Co8P8Te5Se3 (P1), -3% biaxial strain in the (001) plane, other dimensions held by r2SCAN (remark: doubtful: the cell isn't fully relaxed) -> direction-averaged hole mass mh (harmonic mean) 0.450 mₑ, ΔE vs. the undeformed cell 34.26 meV per atom, average of the two in-plane principal stresses (tension taken as positive) -12.32 GPa
Zn7CaO12 (#204), +1% equibiaxial strain in (001) by r2SCAN -> theoretical density 5.533 g cm⁻³, average nearest-neighbour interatomic distance 1.953 Å, shortest bond length from Zn to its first coordination sphere 1.895 Å, maximum distance from Zn to its first-shell neighbors 2.018 Å, strain along the (001) plane normal -1.131 %
InZnBa (#187) by PET-OMAD-S (machine-learned potential) -> ΔEf -0.31 eV per atom
InLiCs2Cl6 (#225) by vdW-DF-cx -> atomic volume 27.2 A^3/atom; vs lab value: InLiCs2Cl6 (R-3m): volume = 28.02 Å³/atom (diffraction)
silicon carbide (SiC) (#156) by mBJ -> me* 0.39 mₑ; vs lab value: SiC (6H, P63mc): electron mass = 0.69 m_e
C10H18Br2N4S2Sn (#2) by PET-OMAD-S+D3(BJ) (machine-learned potential) (remark: without LO-TO splitting) -> ω_max(Γ) 3194 1/cm
Ba4SbBr5 (#12) by PBEsol -> bulk modulus K 22 GPa
SnMn4C2As (#187), keeping the Mn4GeC2As lattice by HSEsol -> near-Fermi-level density of states (DOS, window half-width ≈ 0.2 eV) 0.326 states/eV per atom, electron spin polarization in an energy window around EF 24.63 %, max. atomic spin moment ms 3.229 μB
Nb2La2BaO9 (#139) by r2SCAN+D3(BJ) -> onset of the high-absorption region (α ≥ 10/μm) 3.518 eV, optical reflectivity at a wavelength of 589 nm 16.66 %, real part of the complex refractive index at 589 nm 2.380, extinction coefficient k at 589 nm 0.001, real part of the complex refractive index at 193 nm 1.844, extinction coefficient k at 193 nm 0.949
NiGeO3 (R32), R32 order with 88% unlike pairs by r2SCAN+rVV10 (remark: not the ground state) -> me* 0.30 mₑ
PdRhAs (#129) by HISS -> atomic volume 15.2 A^3/atom
TiNb3CN3 (P3m1) by PET-OMAD-S (machine-learned potential) -> atomic volume 10.5 A^3/atom